ilmenite-type lithium tantalate, neutral Li interstitial (Li_{i}), vs. pure elements, 40 atoms/cell | DFT-PBE | ΔEf: 0.12 eV
HfZr3Sn4S16 (No. 10) | DFT-PBEsol | formation energy: -0.94 eV/atom
Hf2CN (No. 166) | PW91 | DOS within ~0.2 eV of EF: 0.217 states/eV per atom | average electron speed at the Fermi level: 9.292 10⁵ m/s
Al2PAs (No. 160), substitutional Se on the As site (Se_{As}), 1 of 13 replaced | DFT-PBE (remark: doubtful: it includes the strain energy of another functional's geometry) | energy of substitution: 0.23 eV
Mg2Zn3Te5 (100) (No. 44), 6.6 Å thick layer | DFT-PBEsol | ⟨dNN⟩: 2.628 angstrom | film thickness measured between the outermost atomic centers: 4.831 angstrom | shortest interatomic distance d_min: 2.569 angstrom
triclinic ruthenium tetraphosphide, neutral P monovacancy (V_{P}) (site 1 of 6), supercell of 30 atoms | DFT-PBEsol | average outward relaxation of the first-neighbor shell around the defect: -0.018 angstrom | largest displacement of a host atom: 0.193 angstrom
Ag2Al3 (No. 164) | EAM (force field) | average volume per atom: 19.3 Å³/atom
WTiO4 (I-4m2), (100) surface, 7.9 Å film | DFT-PBE | ⟨dNN⟩: 1.902 angstrom | film thickness measured between the outermost atomic centers: 6.864 angstrom | shortest interatomic distance d_min: 1.794 angstrom
TiNbAl6 (No. 12) | DFT (LDA) | length of lattice vector a: 9.324 angstrom | b-axis lattice constant: 3.782 angstrom | c-axis length: 7.573 angstrom
IrTe2 (P-3m1), (10-10) surface, 10.2 Å film | DFT-PBE | E_surf: 0.68 J m⁻²
Ca2Pb3SnSb2 (P-4m2) | DFT-PBE | average volume per atom: 29.2 Å³/atom
Al4SbP3 (No. 215) | DFT-r2SCAN (remark: doubtful: it includes the strain energy of another functional's geometry) | excess enthalpy over a mechanical mixture of F-43m AlP and F-43m AlSb: 63.99 meV per atom
Y4AsPSe3 (No. 187) | DFT-PBEsol | average volume per atom: 26.4 Å³/atom
CFTS (No. 42), substitutional Pd on the Cu site (Pd_{Cu}), 1 of 8 replaced | DFT-PBEsol (remark: doubtful) | net spin magnetization integrated over the cell: 0.007 μB | largest on-site spin moment: 2.735 μB
MgCuAl4O8 (No. 216), neutral O monovacancy (V_{O}) (next to 3 Al and 1 Mg), supercell of 28 atoms | DFT-PBEsol (remark: doubtful: the average over energy may be far from the value at the Fermi level itself, and can even change the other way) | DOS within ~0.4 eV of EF: 0.255 states/eV per atom
Mg2ZnO3 (No. 71) | DFT-r2SCAN | average volume per atom: 9.4 Å³/atom
TiMoC2 (R-3m), neutral C vacancy, 28-atom cell | RPBE | DOS within ~0.4 eV of EF: 0.376 states/eV per atom
LaLuO3 (P3m1), (11-20) surface, 3.8 Å film | LAK | electron affinity: 1.57 eV
PtNiGeSi (No. 11), neutral Ge on the Pt site (Ge_{Pt}), vs. pure elements, 32 atoms/cell | r2SCAN+rVV10 (remark: doubtful: it includes the strain energy of another functional's geometry) | ΔEf: 2.77 eV
Ta2GeTe (Imm2), (010) surface, 3.6 Å film | DFT-PBE | DOS within ~0.2 eV of EF: 1.017 states/eV per atom
MgZnSe2 (R-3m) | DFT-r2SCAN | average volume per atom: 19.7 Å³/atom
Ge3Si (11-20) (No. 156), slab thickness 9.9 Å, H-passivated | DFT-PBEsol | slab thickness between the outermost non-H nuclei: 7.931 angstrom | minimum interatomic distance excluding H atoms: 2.393 angstrom
titanium dioxide (10-11) (No. 152), 3.9 Å thick layer | r2SCAN+rVV10 | electron affinity: 4.66 eV [expt.: TiO2 (phase not stated): electron affinity = 4.1 eV]
Bi3SbTe6 (No. 8) | DFT (LDA) (remark: doubtful: the gap is so narrow that the bands may be crossed or inverted) | theoretical band gap: 0.14 eV
C54 titanium digermanide (001) (No. 70), 13.1 Å thick layer | DFT (LDA) (remark: doubtful: it includes the strain energy of another functional's geometry) | E_surf: 1.93 J m⁻²
CdInAlO4 (No. 160) | DFT-PBEsol | average volume per atom: 12.2 Å³/atom
bismuth monotelluride (No. 164), neutral Bi monovacancy (V_{Bi}) (site 1 of 3), supercell of 36 atoms | PBE+D3(BJ) | average outward relaxation of the first-neighbor shell around the defect: -0.015 angstrom | largest displacement of a host atom: 0.212 angstrom
cubic strontium stannate | DFT-PBE | theoretical widest band gap in the vicinity of the Fermi level: 1.008 eV | theoretical occupied-unoccupied gap: 1.008 eV [expt.: SrSnO3 (Pnma): band gap = 4.1 eV]
orthorhombic platinum silicide (001), 8.9 Å thick layer | DFT-PBEsol | E_surf: 1.73 J m⁻²
Y2Al3SnSi (010) (No. 8), 8.2 Å thick layer | DFT-PBEsol | ⟨dNN⟩: 2.721 angstrom | film thickness measured between the outermost atomic centers: 7.099 angstrom | shortest interatomic distance d_min: 2.519 angstrom
Fe2RuPb (110) (No. 225), 4.3 Å thick layer | DFT-PBE | electron work function: 4.24 eV
Sb4SSe2Te3 (No. 8) | PBE+D3 | theoretical band gap: 0.16 eV